r2SCAN predicts that MoSi2-type Hf<sub>2</sub>Cu (001) [I4/mmm] (22.0-Å-thick slab) (remark: doubtful: it includes the strain energy of another functional's geometry) has a γ<sub>surf</sub> of 2.8 J m-2. PET-OMat-S (machine-learned potential) gives B2 TiCo a volume per atom of 13 Å3/atom. r2SCAN+D3(BJ)-ATM predicts that sulvanite-type Cu<sub>3</sub>NbS<sub>4</sub> [P-43m] has a m<sub>e</sub>* of 1.20 m_e. r2SCAN predicts that zincblende SnC has a calculated lowest direct band-gap energy E<sub>dir</sub> of 1.039 eV. r2SCAN gives neutral interstitial Ag in Ag<sub>3</sub>AsS<sub>4</sub> [P-43m] (32 atoms per supercell) a density of states within about 0.4 eV of the Fermi energy of 0.100 states/eV per atom. r2SCAN+D3(BJ) predicts that neutral interstitial In in zincblende InSb (32-atom supercell, In-rich conditions) (remark: doubtful: it includes the strain energy of another functional's geometry) has a formation enthalpy of 1.2 eV. LDA gives PdAuIn<sub>4</sub>Sb<sub>4</sub> (010) [C222] (17.7-Å-thick slab) a calculated E<sub>g</sub> of 0.0 eV. LDA gives the (001) surface of ZnBi [Pbca] (8.2 Å film) an average distance from each atom to its closest neighbor of 2.578 Å, a film thickness t from the outermost nuclear positions of 6.160 Å and a separation of the closest pair of atoms of 2.473 Å. PBE predicts that the neutral B interstitial in TaNbN [P31m] (27 atoms per supercell) has a maximum host-atom displacement of 0.111 Å. SevenNet-0 (machine-learned potential) gives the (001) surface of γ-TiCu [P4/nmm] (5.9 Å film) a γ<sub>surf</sub> of 2.2 J m-2. LDA predicts that Pb replacing Al (site 1 of 2) in YTiAl<sub>2</sub>O<sub>6</sub> [R3] (25% Pb-doped) (remark: doubtful: the moment doesn't fit the electron count, so bands are partly filled on this k-mesh) has a cell spin magnetic moment of 0.849 μB and a largest local magnetic moment (spin contribution) of 0.076 μB. PBEsol predicts that Ga replacing Sn in SnSiGe<sub>2</sub> [R3m] (1-in-7 replacement) has an a-axis lattice constant of 4.080 Å, a cell parameter along the c axis of 20.30 Å, a mean dopant–neighbour distance over the 4 closest atoms of 2.440 Å and a ΔV<sub>atom</sub>/V<sub>atom</sub> of -1.802 %. PBE predicts that 1T-HfSe<sub>2</sub> [P-3m1] has a calculated lowest direct band-gap energy E<sub>dir</sub> of 1.373 eV. When it is measured, the smallest direct gap is 2.02 eV (1T, reflectivity). LDA predicts that TiZrCN (110) [P4/mmm] (11.2-Å-thick slab) has a work function φ of 3.5 eV. PBEsol+D3 gives Br replacing Se (site 1 of 4) in In<sub>3</sub>GaSe<sub>4</sub> [P3m1] (1-in-16 replacement) a calculated largest energy gap near the Fermi level of 0.244 eV and a calculated HOMO-LUMO gap of 0.000 eV. BLYP predicts that a neutral Sc monovacancy (site 2 of 2) in YSc<sub>2</sub>Al<sub>2</sub>N<sub>5</sub> [R3m] (40 atoms per supercell) (remark: doubtful: the moment doesn't fit the electron count, so bands are partly filled on this k-mesh) has a cell spin magnetic moment of 1.185 μB and a largest local magnetic moment (spin contribution) of 0.140 μB.